Calculated properties

HSE06 hybrid DFT run on Ga2TeSe (P-6m2) finished: theoretical least direct gap = 0.98 eV, theoretical band gap with spin-orbit coupling = 0.85 eV; vs lab value: GaTe0.5Se0.5 (alloy, monoclinic, C2/m): band gap 1.8 eV (nanostructure, photoluminescence)
r2SCAN meta-GGA run on RbSnIO6 (P6322) finished: net moment = 0.0 μB/atom
r2SCAN meta-GGA run on fluorite-type PtAl2, (111) surface finished: work function = 4.2 eV
r2SCAN+rVV10 run on NaBiS2 (R-3m), (10-17) surface finished: surface energy = 0.5 J/m2
r2SCAN meta-GGA run on DyNi4Al (Cmmm) finished: density = 8.55 g/cm³, energy above competing phases = -25 meV/atom, states at Fermi level = 0.48 per eV per atom
G0W0 from r2SCAN run on Ba3OTe2 (Pnma), start: r²SCAN finished: least direct gap by G0W0 from r2SCAN = 3.25 eV, excess of the least direct gap over the band gap by G0W0 from r2SCAN = 0.00 eV
r2SCAN meta-GGA run on rock salt YBi (Fm-3m) finished: bulk modulus = 58 GPa
r2SCAN+rVV10 run on CuIn3Sb2Te2 (Cm) finished: shear modulus = 21 GPa, Young's modulus = 56 GPa
r2SCAN meta-GGA run on La2Rh3Si5 (Ibam) finished: density = 6.90 g/cm³, energy above competing phases = -1 meV/atom, cohesive energy = 5.75 eV/atom, states at Fermi level = 0.49 per eV per atom
r2SCAN, against HSE06's band edges run on Mg2SnGeN4 (Pmn21), interstitial As finished: defect's donor level, below the conduction-band bottom = 0.82 eV, defect's acceptor level, above the valence-band top = 2.62 eV, defect's deepest level, from the nearer band edge = 1.33 eV
r2SCAN meta-GGA run on Hf5GaSn3 (P63/mcm) finished: density = 11.77 g/cm³, energy above competing phases = -57 meV/atom, cohesive energy = 5.47 eV/atom, states at Fermi level = 0.53 per eV per atom
r2SCAN meta-GGA run on Ba2PdO4 (I4/mmm) finished: energy of formation = -2.0 eV/atom